HSE03 gives MgZnHgTe3 (space group Imm2) a calculated band gap Eg of 1.36 eV.
DFT (PBE) gives a (100) slab of PtPdSn8 (space group C222) (13.1 Å film) a calculated band gap Eg of 0.00 eV.
revPBE predicts that a sheet of SnGeS2 has a calculated band gap Eg of 1.76 eV.
DFT (PBE) gives a (100) slab of D0a MoNi3 (6.2 Å film) a calculated band gap Eg of 0.00 eV.
DFT (PBEsol) predicts that a (11-20) slab of GaAlInP3 (space group P3m1) (4.0 Å film) has a calculated band gap Eg of 1.92 eV.
HSE06@PBE gives a (110) slab of lithium zinc nitride (LiZnN) (space group F-43m) (6.9 Å film) a calculated band gap Eg of 1.54 eV. In the lab, bulk LiZnN (F-43m) shows a band gap of 1.98 eV (photoacoustic spectroscopy).
HSE06@PBE predicts that the (100) surface of Al3PSb2 (space group Imm2) (8.4 Å film) has a calculated band gap Eg of 1.53 eV.
HSE06@PBE gives MgCd2ZnTe4 (space group I-4) a calculated band gap Eg of 2.02 eV.
DFT (PBE) gives the (001) surface of K2MgH2F2 (space group I4/mmm) (13.3 Å film) a calculated band gap Eg of 3.50 eV.
r2SCAN meta-GGA predicts that a (001) slab of rutile tin dioxide (space group P4_2/mnm) (8.1 Å film) has a calculated band gap Eg of 0.89 eV. Experiment gives bulk SnO2 (rutile, P42/mnm) a band gap of 3.7 eV.
HSE06@PBE gives a sheet of B4N3P (space group R-3m) (2 layers) a calculated band gap Eg of 4.04 eV.
HSE06 hybrid DFT predicts that In3AlP3Sb (space group Pmm2) has a calculated band gap Eg of 1.02 eV.
PBE+D3(BJ) gives a sheet of Pt3Te2 (space group I4/mmm) (1 layer) a calculated band gap Eg of 0.00 eV.
r2SCAN meta-GGA gives WMoTe4 (space group Pmn2_1) a calculated band gap Eg of 0.00 eV.
HSE06@PBE gives a sheet of Ga2TeSe (space group P3m1) (4 layers) a calculated band gap Eg of 0.92 eV. Measurements on GaTe0.5Se0.5 (alloy, monoclinic, C2/m) find a band gap of 1.8 eV (nanostructure, photoluminescence).
DFT (PBEsol) predicts that a (10-10) slab of VMoN2 (space group P-3m1) (7.2 Å film) has a calculated band gap Eg of 0.00 eV.
SCAN gives In2AlGaO6 (space group R3) a calculated band gap Eg of 2.37 eV.
AM05 gives CoPdSi2 (space group P2_1/m) a calculated band gap Eg of 0.00 eV.
HSE03 predicts that ScInAl2N4 (space group Pm) has a calculated band gap Eg of 3.19 eV.
HSE06@PBE predicts that a (11-20) slab of Ba2CaF6 (space group P-3m1) (8.5 Å film) has a calculated band gap Eg of 7.54 eV.
DFT-LDA predicts that MoFeGa2Ge2 (space group P-4m2) has a calculated band gap Eg of 0.00 eV.
r2SCAN meta-GGA predicts that a (110) slab of HfSnS4 (space group Imma) (10.2 Å film) has a calculated band gap Eg of 1.41 eV.
HSE06@PBE predicts that a (001) slab of monoclinic zinc tungstate (7.4 Å film) has a calculated band gap Eg of 3.89 eV.
HSE06@PBE gives the (110) surface of InGa2P3 (space group Cmc21) (7.7 Å film) a calculated band gap Eg of 2.51 eV.
DFT (PBE) predicts that Y4TaSbNb2O16 (space group C2) has a calculated band gap Eg of 3.25 eV.
PBEsol+D3(BJ) predicts that a sheet of InGaSe2 (space group P-3m1) (2 layers) has a calculated band gap Eg of 0.99 eV.
WC predicts that a (10-10) film of titanium monosulfide (TiS) (about 8 Å thick) has a calculated band gap Eg of 0.00 eV.
HSE06@PBE gives a (110) slab of carbon (C) (space group Fd-3m) (18.9 Å film, hydrogen-capped) a calculated band gap Eg of 2.68 eV. In experiments on bulk C (diamond, Fd-3m), the band gap is 5.5 eV (300 K).
PBE0@PBE gives a sheet of AlOF (space group Pmmn) (1 layer) a calculated band gap Eg of 8.23 eV.
HSE06@PBE predicts that a (10-10) slab of Ge3Si (space group P6_3mc) (10.3 Å film, hydrogen-capped) has a calculated band gap Eg of 1.40 eV.
DFT-LDA predicts that the (0001) surface of Au2InGa2 (space group P63/mmc) (6.4 Å film) has a calculated band gap Eg of 0.00 eV.
DFT-LDA gives the (110) surface of zinc-blende GaSb (space group F-43m) (6.4 Å film) a calculated band gap Eg of 0.00 eV. In experiments on bulk GaSb (zinc blende, F-43m), the band gap is 0.73 eV (300 K, direct).